1. MgO10 (P4/mmm): vdW-DF-C09 density of states N(E) averaged over approximately EF ± 0.4 eV 0.802 states/eV per atom
2. Mo2Pt2Se5Te3 (P3m1): PBEsol+DMFT calculated band gap Eg 0.00 eV
3. MnGeSe4 (C2/m), antiferromagnetic order between adjacent (010) planes: LDA calculated band gap Eg 0.00 eV
4. EuNiSn3 (I4mm): PET-OMat-S (machine-learned potential) cell volume per atom 24.5 Å3/atom
5. C12H24N2S2 (P-1), at 1.5 GPa: rVV10 cell volume per atom 8.0 Å3/atom
6. Sc4Ag2CuAl (R-3m): HSE bulk modulus B0 85 GPa
7. Ba3SSe2 (Immm): HSE calculated lowest direct band-gap energy E_dir 3.116 eV, directional harmonic mean hole mass ⟨1/mh*⟩⁻¹ 0.526 m0
8. LuInSc2Tl4Se8 (C2/m): EV93 calculated band gap Eg 0.00 eV
9. indium selenide chloride (Pmmn): r2SCAN50 calculated lowest direct band-gap energy E_dir 4.115 eV, median optical excitation energy 8.953 eV
10. Sr3ZrTi2O9 (P-3m1): PBEsol+U conduction-band effective mass 0.62 m0
11. Au2CuSn4 (R-3m): r2SCAN+rVV10 E_form -0.06 eV atom⁻¹
12. RbKMgSnTe4 (P422): GGA-PBEsol cell volume per atom 33.9 Å3/atom
13. CaLa2HfO6 (P-6m2): SevenNet-l3i5 (machine-learned potential) (remark: without LO-TO splitting) ω_max(Γ) 722 cm-1
14. Ag2CdSiS2Se2 (C2), uniaxial strain ∥ [010]: +0.8%: HSE conduction-band effective mass 0.18 m0
15. TiGa2F8 (C2/m): HSE12s calculated lowest direct band-gap energy E_dir 3.496 eV
16. La4RhLi3 (Pmm2): r²SCAN (remark: without LO-TO splitting) ω_max(Γ) 332 cm-1
17. Nb6Cr5Ni (Immm), uniaxial strain ∥ [001]: -1.2%: MACE-MPA-0 (machine-learned potential) total energy per atom referenced to zero strain 0.775 meV/atom, uniaxial stress (tension positive) -1.384 GPa
18. LaYbH2O4 (Pm), -1.6% biaxial strain in the (100) plane: r²SCAN (remark: 4f levels left out) median optical excitation energy 10.37 eV, total energy per atom referenced to zero strain 3.756 meV/atom, ⟨σ∥⟩ (tension positive) -3.054 GPa
19. Mg6PbO8 (Fm-3m): r2SCAN-L conduction-band effective mass 0.38 m0
20. VMo3S7Se (Cm), -3% uniaxial strain along [001]: optB88-vdW density of states N(E) averaged over approximately EF ± 0.4 eV 0.328 states/eV per atom
21. Cu2ZnSnO4 (P-1), C2/m-ordered: HSE unit-cell edge length a 3.172 Å, b-axis lattice constant 5.506 Å, lattice parameter c 6.074 Å, ρ 6.177 g/cm^3, ⟨dNN⟩ 1.904 Å
22. ScPd2Ni (P4/mmm), spins ferromagnetic: GGA-PBEsol density of states N(E) averaged over approximately EF ± 0.4 eV 0.938 states/eV per atom, spin polarisation in the vicinity of the Fermi level -12.05 %, largest local magnetic moment (spin contribution) 0.171 Bohr magnetons
23. Sc3Cu4 (I4/mmm), +0.8% (001) biaxial strain: GAM density of states N(E) averaged over approximately EF ± 0.2 eV 0.837 states/eV per atom, spin polarisation in the vicinity of the Fermi level 14.72 %, largest local magnetic moment (spin contribution) 0.150 Bohr magnetons
24. C5H5ClIN (P2_1/m): HSE06+D3 cell volume per atom 14.5 Å3/atom; vs experiment: volume = 14.63 Å³/atom (295 K, diffraction)